Computed values

Sc4ZrZn5 [P4/mmm]
functional: PBEsol
cell volume per atom: 17.9 A^3/atom

Rb2MoWCl12 [R-3m, No. 166]
functional: PET-OMat-S (machine-learned potential)
cell volume per atom: 30.9 A^3/atom

V2FeNi3 [P4/mmm]
functional: PBEsol
cell volume per atom: 11.2 A^3/atom

Hg6S4SeTe [Cm, No. 8]
functional: PET-OMat-S (machine-learned potential)
cell volume per atom: 29.2 A^3/atom

Fe2Co4Si3Ge [Pmm2, No. 25], -2% uniaxial strain along [001]
functional: PET-OMat-S (machine-learned potential)
cell volume per atom: 12.0 A^3/atom

Sr2MnWO6 [P21/c, No. 14], +0.8% biaxial strain in the (100) plane
functional: r²SCAN
remark: not the ground state
cell volume per atom: 13.0 A^3/atom
experimental value: unstrained Sr2MnWO6 (P21/c): volume 12.92 Å³/atom (diffraction)

CsAlS2 [Immm, No. 71], at 8 GPa
functional: HSE06
cell volume per atom: 23.9 A^3/atom

CsNa2VSe4 [I-42m, No. 121]
functional: PET-OMat-S+D3(BJ) (machine-learned potential)
cell volume per atom: 30.7 A^3/atom

AuCd2InS4 [I-42m, No. 121]
functional: HSE06
cell volume per atom: 24.9 A^3/atom

CsZnP [P-6m2, No. 187]
functional: r²SCAN
cell volume per atom: 28.2 A^3/atom

2H-YCuO2, -4.5% biaxial strain in the (0001) plane
functional: r²SCAN
cell volume per atom: 14.4 A^3/atom

Pb4SSe2Te [P4/mmm, No. 123]
functional: r²SCAN
cell volume per atom: 30.3 A^3/atom

TaW2C2 [R-3m, No. 166]
functional: MACE-MPA-0 (machine-learned potential)
cell volume per atom: 12.0 A^3/atom

CuGaSiSe4 [Aem2, No. 39]
functional: PBEsol
cell volume per atom: 22.6 A^3/atom

La2Ni3MnSn4 [P-4m2]
functional: r²SCAN
remark: not the ground state
cell volume per atom: 21.1 A^3/atom

Ti3MoGa2 [Cmmm, No. 65]
functional: r²SCAN+SOC
cell volume per atom: 15.6 A^3/atom